Simulation summary

crystal; space group; theory; net magnetic moment μ [Bohr magnetons per atom]; measured
LaUO2(CN2); Cm; r²SCAN; 0.00; -
tetragonal Ti9InGa2; P4/mmm; r²SCAN; 0.00; -
monoclinic Pu2Cl5; C2/c; r²SCAN+U; 1.57; -
orthorhombic V2Cr2Mn; Cmcm; r²SCAN; 0.00; -
triclinic Ca3Cr3(PO4)4; P-1; r²SCAN+U; 0.15; -
orthorhombic Ba3RuN3; Cmcm; r²SCAN; 0.00; -
monoclinic Tl2CeSnTe4; P2/m; r²SCAN+rVV10; 0.00; -
orthorhombic RbAgMnSe2; Cmme; r²SCAN+rVV10; 0.00; -
cubic K2ReBr6; -; r²SCAN+rVV10; 0.00; -
monoclinic CsTcBr6; C2/m; r²SCAN+rVV10; 0.29; -
tetragonal Y2MnIr4P3; P-4m2; r²SCAN; 0.00; -
cubic CrMnRuSn; F-43m; r²SCAN; 0.27; -
rhombohedral GaNb4Te8; R3m; r²SCAN+rVV10; 0.08; -
monoclinic Ti2Cr2C3; C2/m; r²SCAN; 0.00; -
monoclinic RbNaFe2Cl8; C2/m; r²SCAN+U+rVV10; 0.00; -
CeAu2Ge2; C2/m; r²SCAN; 0.00; CeAu2Ge2 (ThCr2Si2-type tetragonal, I4/mmm): saturation moment per atom = 0.372 μB (single crystal, in a saturating field, 2 K, magnetisation isotherm)
monoclinic RhIrPt6; C2/m; r²SCAN; 0.32; -
monoclinic Ba6Sb2NSe; P2_1/c; r²SCAN+rVV10; 0.10; -
rhombohedral YCoPd2Ga4; R-3m; r²SCAN; 0.00; -
rhombohedral Fe6Pd12Cu; R-3; r²SCAN; 1.22; -
trigonal Ba3LaPu2O9; P3m1; r²SCAN+U; 0.00; -
TiRhZn4; F-43m; r²SCAN; 0.17; -
monoclinic PtF5; P2_1/c; r²SCAN+rVV10; 0.17; -
orthorhombic HfCo6Zn6; Immm; r²SCAN; 0.72; -